Calculated properties

When a phosphorus atom occupying a bismuth lattice site in tetragonal scheelite BiVO4 [I41/a, #88] (1 in 4) is calculated with optB88-vdW, the computed maximum gap around the Fermi energy is 1.841 eV and the computed ε(lowest unoccupied) − ε(highest occupied) is 1.841 eV.

We ran DFT-HSE06 on a germanium atom occupying an antimony lattice site (site 2 of 2) in rhombohedral Al2PSb [R3m, #160] (1 in 8) (remark: doubtful) and found that its computed maximum gap around the Fermi energy is 0.726 eV, its net spin magnetisation per cell is 0.000 μB and its maximum spin magnetic moment on a single atom is 0.000 μB.

When rhombohedral InAlPSb [R3m, #160] is calculated with HISS, the computed maximum gap around the Fermi energy is 0.504 eV and the computed ε(lowest unoccupied) − ε(highest occupied) is 0.504 eV.

When an antimony atom occupying a selenium lattice site (next to 4 Zn) in tetragonal CdZn3Se4 [P-4m2, #115] (1 in 16) is calculated with DFT-r2SCAN, the computed maximum gap around the Fermi energy is 0.951 eV and the computed ε(lowest unoccupied) − ε(highest occupied) is 0.000 eV. When CdZn3Se4 (alloy, F-43m) is measured, the band gap is 2.46 eV (film, 15 K, photoluminescence).

We ran B3PW91 on Mo substituting for Bi (6-fold site) in BiNbO4 [P-1] (1 in 4) and found that its computed maximum gap around the Fermi energy is 2.517 eV, its computed ε(lowest unoccupied) − ε(highest occupied) is 2.517 eV, its net spin magnetisation per cell is 3 μB and its maximum spin magnetic moment on a single atom is 2.494 μB. Experimentally, undoped BiNbO4 (P-1) has a band gap of 3.36 eV (powder, diffuse reflectance).

We ran r²SCAN0 on Ti2VO6 [P42/mnm] (remark: doubtful) and found that its computed maximum gap around the Fermi energy is 3.482 eV.

We ran r²SCAN+SOC on an indium atom occupying a germanium lattice site in tetragonal MgGeP2 [I-42d, #122] (1 in 10) and found that its computed maximum gap around the Fermi energy is 1.779 eV and its computed ε(lowest unoccupied) − ε(highest occupied) is 0.000 eV. In the lab, undoped MgGeP2 (sphalerite, F-43m) shows a band gap of 2.0 eV.

When a neutral Cd interstitial in Mg2CdZnSe4 [Cm] (32-atom cell) is calculated with HISS, the computed maximum gap around the Fermi energy is 1.238 eV and the computed ε(lowest unoccupied) − ε(highest occupied) is 0.940 eV.

We ran DFT-HSE06 on Pb substituting for Al in K3AlO3 [C2/m] (1 in 4) and found that its computed maximum gap around the Fermi energy is 1.788 eV, its computed ε(lowest unoccupied) − ε(highest occupied) is 1.462 eV, its net spin magnetisation per cell is 1 μB and its maximum spin magnetic moment on a single atom is 0.241 μB.

We ran DFT-r2SCAN on monoclinic Ga8PAs4Sb3 [Cm, #8] and found that its computed maximum gap around the Fermi energy is 0.321 eV and its computed ε(lowest unoccupied) − ε(highest occupied) is 0.321 eV.

We ran optB88-vdW on a cadmium atom occupying an arsenic lattice site (6-fold site) in monoclinic As2SSe2 [C2/m, #12] (1 in 12) and found that its computed maximum gap around the Fermi energy is 0.794 eV and its computed ε(lowest unoccupied) − ε(highest occupied) is 0.000 eV. Measurements on undoped As2SSe2 (amorphous) find an optical gap of 1.62 eV (298 K, photon energy where absorption coefficient is about 8 cm-1, optical transmission).

We ran LC-ωPBE on orthorhombic In4P3Sb [Pmm2, #25] and found that its computed maximum gap around the Fermi energy is 5.177 eV and its computed ε(lowest unoccupied) − ε(highest occupied) is 5.177 eV.

When triclinic SrCuBiSe3 [P-1, #2] is calculated with DFT-r2SCAN, the computed maximum gap around the Fermi energy is 0.890 eV and the computed ε(lowest unoccupied) − ε(highest occupied) is 0.890 eV.

We ran rVV10 on an arsenic atom occupying a sulfur lattice site (next to 2 Mo and 1 W) in orthorhombic WMo3S4Se4 [Imm2, #44] (6.25% As) and found that its computed maximum gap around the Fermi energy is 0.707 eV and its computed ε(lowest unoccupied) − ε(highest occupied) is 0.000 eV.

When a nitrogen atom occupying an oxygen lattice site (site 1 of 3) in monoclinic Cs2CO3 [P21/c, #14] (1 in 12) is calculated with DD-r²SCANH (remark: doubtful), the computed maximum gap around the Fermi energy is 6.101 eV.

When a neutral zinc monovacancy (site 1 of 2) in orthorhombic CdZnS2 [Pmm2, #25] (24-atom cell) is calculated with DD-r²SCANH (remark: doubtful: the moment doesn't fit the electron count, so bands are partly filled on this k-mesh), the computed maximum gap around the Fermi energy is 1.694 eV, the computed ε(lowest unoccupied) − ε(highest occupied) is 0.000 eV, the net spin magnetisation per cell is 1 μB and the maximum spin magnetic moment on a single atom is 0.299 μB.

When P substituting for O (site 1 of 2) in CdBi2PbO6 [R3] (1 in 24) is calculated with HISS, the computed maximum gap around the Fermi energy is 1.746 eV, the computed ε(lowest unoccupied) − ε(highest occupied) is 1.746 eV, the net spin magnetisation per cell is 1 μB and the maximum spin magnetic moment on a single atom is 0.472 μB.

We ran DFT-HSE06 on an indium atom occupying a strontium lattice site in double perovskite Sr2AlTaO6 [Fm-3m, #225] (12.5% In) and found that its computed maximum gap around the Fermi energy is 2.266 eV, its computed ε(lowest unoccupied) − ε(highest occupied) is 1.165 eV, its net spin magnetisation per cell is 1 μB and its maximum spin magnetic moment on a single atom is 0.491 μB.

We ran DFT-HSE06 on a neutral lanthanum-on-hafnium antisite in orthorhombic NaLaHf2O6 [Imm2, #44] (30-atom cell) and found that its computed maximum gap around the Fermi energy is 3.554 eV, its computed ε(lowest unoccupied) − ε(highest occupied) is 1.873 eV, its net spin magnetisation per cell is 1 μB and its maximum spin magnetic moment on a single atom is 0.538 μB.

When a sulfur atom occupying an oxygen lattice site (site 8 of 9) in triclinic La4Y2O9 [P1, #1] (1 in 18) is calculated with DFT-r2SCAN, the computed maximum gap around the Fermi energy is 4.025 eV and the computed ε(lowest unoccupied) − ε(highest occupied) is 4.025 eV.

When a neutral Se vacancy in Cd2SSe [P-4m2] (32-atom cell) is calculated with DFT-PBEsol, the computed maximum gap around the Fermi energy is 1.263 eV and the computed ε(lowest unoccupied) − ε(highest occupied) is 1.263 eV.

We ran DFT-HSE06 on Sn substituting for As in Ga3PAsSb [P-4m2] (1 in 4) and found that its computed maximum gap around the Fermi energy is 0.442 eV and its computed ε(lowest unoccupied) − ε(highest occupied) is 0.000 eV.

When monoclinic Ba2MgAl2As4 [C2/m, #12] is calculated with PBEsol+D3(BJ), the computed maximum gap around the Fermi energy is 0.276 eV and the computed ε(lowest unoccupied) − ε(highest occupied) is 0.276 eV.

When a ruthenium atom occupying an iron lattice site in tetragonal Zr2FePtSb2 [I-42d, #122] (1 in 4) is calculated with DFT-r2SCAN, the computed maximum gap around the Fermi energy is 1.148 eV and the computed ε(lowest unoccupied) − ε(highest occupied) is 1.148 eV.

We ran DFT-HSE06 on a sulfur atom occupying a chlorine lattice site in orthorhombic Ba3SiCl2 [Immm, #71] (1 in 10) and found that its computed maximum gap around the Fermi energy is 0.201 eV and its computed ε(lowest unoccupied) − ε(highest occupied) is 0.000 eV.

We ran DFT-HSE06 on a neutral iodine monovacancy (next to 2 I and 1 Sr) in triclinic SrI4 [P-1, #2] (30-atom cell) and found that its computed maximum gap around the Fermi energy is 2.226 eV, its computed ε(lowest unoccupied) − ε(highest occupied) is 0.149 eV, its net spin magnetisation per cell is 1 μB and its maximum spin magnetic moment on a single atom is 0.476 μB.

We ran DFT-HSE06 on a cadmium atom occupying a zinc lattice site in tetragonal Mg2ZnO3 [P4/mmm, #123] (1 in 8) and found that its computed maximum gap around the Fermi energy is 3.420 eV and its computed ε(lowest unoccupied) − ε(highest occupied) is 3.420 eV.

When a bismuth atom occupying a mercury lattice site (site 2 of 2) in orthorhombic CuHgSeBr [Pmma, #51] (1 in 8) is calculated with DFT-r2SCAN, the computed maximum gap around the Fermi energy is 0.741 eV and the computed ε(lowest unoccupied) − ε(highest occupied) is 0.000 eV.

We ran DFT-HSE06 on orthorhombic Tl2Cu2SnSe4 [Fmm2, #42] and found that its computed maximum gap around the Fermi energy is 0.871 eV and its computed ε(lowest unoccupied) − ε(highest occupied) is 0.871 eV.

We ran DFT-HSE06 on a tin atom occupying an antimony lattice site (6-fold site) in a sheet of Bi2Sb2S3Se3 (1 in 12) and found that its computed maximum gap around the Fermi energy is 0.662 eV, its net spin magnetisation per cell is 1 μB and its maximum spin magnetic moment on a single atom is 0.244 μB.

We ran DFT-HSE06 on Cd substituting for In in In2Ga2PAs3 [Cmm2] (1 in 8) and found that its computed maximum gap around the Fermi energy is 0.733 eV and its computed ε(lowest unoccupied) − ε(highest occupied) is 0.000 eV.

We ran HISS on a neutral Zr vacancy in Mg2ZrO4 [C2/m] (42-atom cell) and found that its computed maximum gap around the Fermi energy is 2.524 eV, its computed ε(lowest unoccupied) − ε(highest occupied) is 1.285 eV, its net spin magnetisation per cell is 4 μB and its maximum spin magnetic moment on a single atom is 0.820 μB.